First-principles data

Calculations on a (110)-oriented surface of B2 CoFe (16.1-Å-thick slab) with DFT (PBE) yield a net moment of 2.3 μB per atom.

With DFT (PBEsol), we obtain for a neutral Ga vacancy defect (site 2 of 2) in trigonal ordered Al0.5Ga0.5P in P3m1 (relative to the pure elements, supercell of 32 atoms) (remark: doubtful: it includes the strain energy of another functional's geometry) a defect formation energy of 4.3 eV.

With PET-OMat-S (machine-learned potential), we obtain for Bi substituting for Te (site 3 of 3) in WMoSeTe3 in P3m1 (1 in 12) (remark: doubtful: it includes the strain energy of another functional's geometry) a substitution energy of 1.3 eV.

With DFT (PBEsol), we obtain for the (111) surface of PdRu3 in Pm-3m (4.4 Å film) a work function of 5.3 eV.

With MACE-MPA-0 (machine-learned potential), we obtain for a neutral Zr vacancy in Hf3ZrO8 in P-42m (48-atom cell, from the pure elements) a defect formation energy of 13.4 eV.

With PW91, we obtain for hcp Ag in P63/mmc a density of states within about 0.2 eV of the Fermi level of 0.286 states/eV per atom.

Calculations on a (010)-oriented surface of monoclinic InGaS3 in Cm (5.8-Å-thick slab) with PBE+D3 yield an ionization potential of 6.2 eV.

Calculations on cubic Be4NiSi in F-43m with MS2 (remark: doubtful) yield a density of states within about 0.4 eV of the Fermi level of 0.244 states/eV per atom.

With DFT (PBEsol), we obtain for a neutral Hf vacancy defect (site 3 of 4) in monoclinic ordered Hf0.8Zr0.2N in Cm (relative to the pure elements, supercell of 30 atoms) a defect formation energy of 3.3 eV.

Calculations on a (110)-oriented surface of orthorhombic GaPO4 in C2221 (4.8-Å-thick slab) with DFT-LDA yield a calculated band gap of 4.4 eV. When bulk GaPO4 (P3121) is measured, the band gap is 7.1 eV.

With rev-vdW-DF2, we obtain for Mn2P2S3Te3 in Cm a mean spacing of the layers of 6.684 Å.

With MACE-MPA-0+D3(BJ) (machine-learned potential), we obtain for orthorhombic ordered In0.5Ga0.5S0.5Te0.5 in Pmn21 a volume of 25 Å³ per atom.

With DFT-LDA, we obtain for tetragonal Sn3ZnO4 in I4mm an energy of formation of -1.3 eV per atom.

With DFT (PBE), we obtain for monoclinic Mg5Zn2O7 in C2/m a bulk modulus of 156 GPa.

Calculations on Si7C in P-43m with DFT (PBEsol) yield a volume of 17 Å³ per atom.

With AM05, we obtain for TaNbC2 in P4/mmm a volume of 11 Å³ per atom.

With DFT (PBEsol), we obtain for FeAsS in P21/c an energy of formation of -0.6 eV per atom.

Calculations on the (001) surface of PtPdSe2S2 in P21/c (8.4 Å film) with DFT (PBEsol) yield a mean distance to the nearest neighbour of 2.278 Å, a distance between the film's outermost nuclei of 6.793 Å and a shortest distance between two atoms of 2.064 Å.

Calculations on a (11-20)-oriented surface of trigonal CSi3 in P3m1 (3.4-Å-thick slab) with DFT-LDA (remark: doubtful: it includes the strain energy of another functional's geometry) yield a surface energy of 0.8 J/m².

With DFT (PBE), we obtain for monoclinic SnZn2O3 in Cm an energy of formation of -1.2 eV per atom.

Calculations on a (101)-oriented surface of tetragonal BaCu2As2 in I4/mmm (11.8-Å-thick slab) with optB88-vdW yield a work function of 4.6 eV.

With DFT (PBE), we obtain for Nb on the Ta site in C15 TaCo2 in Fd-3m (substitution level 1/8) (remark: doubtful) a net spin moment of the cell of 5.5 μB.

With DFT (PBE), we obtain for a neutral W vacancy defect in tetragonal ZrW2 in I41/amd (24-atom simulation cell, -2.4% equibiaxial strain parallel to (001)) a density of states within about 0.4 eV of the Fermi level of 0.741 states/eV per atom.

With DFT-LDA, we obtain for a (11-20)-oriented surface of rhombohedral ZrSiC2 in R3m (9.9-Å-thick slab) (remark: doubtful: it includes the strain energy of another functional's geometry) a surface energy of 1.5 J/m².

Calculations on P on the S site in a sheet of InS (with 25% phosphorus) with optB86b-vdW yield a calculated widest gap near the Fermi level of 0.852 eV and a calculated gap between filled and empty levels of 0.000 eV.

With DFT (PBEsol), we obtain for a (010)-oriented surface of monoclinic ordered Sc0.75Al0.25N in C2/m (4.6-Å-thick slab) an ionization potential of 3.6 eV.

Calculations on the (100) surface of BaZn2P2 in I4/mmm (7.9 Å film) with DFT (r2SCAN) yield a calculated smallest direct gap of 0.630 eV.

With DFT (PBE), we obtain for GaAl5AsP5 in Pmm2 a hole mass (harmonic mean over directions) of 0.333 m_e, a shear modulus (Hill average) of 46.56 GPa, a Young's modulus (Hill average) of 116.8 GPa, a highest zone-centre vibration of the computed cell of 442.7 cm⁻¹, an energy of mixing from GaAl5As6 and GaAl5P6 in the Pmm2 structure of 5.299 meV/atom and a Poisson's ratio (Hill average) of 0.254.

Calculations on a (010)-oriented surface of orthorhombic NiGe (5.2-Å-thick slab) with vdW-DF-cx yield a density of states within about 0.2 eV of the Fermi level of 0.528 states/eV per atom.

Calculations on the (110) surface of TiCuAl2 in P4/mmm (8.1 Å film) with PET-MAD-S 1.6 (machine-learned potential) yield a surface energy of 1.6 J/m².

With DFT-LDA, we obtain for orthorhombic Pt4Ag4MgPb3 in Pmm2 a density of 13.80 g/cm³, a mean distance to the nearest neighbour of 2.792 Å, a lattice constant a of 5.401 Å, a lattice constant b of 5.523 Å, a lattice constant c of 7.496 Å and a mean distance from Pb to its 16 nearest neighbours of 3.218 Å.

With SCAN, we obtain for Ga substituting for Al in V2AlC MAX phase in P63/mmc (1 in 8) a density of states within about 0.4 eV of the Fermi level of 0.531 states/eV per atom.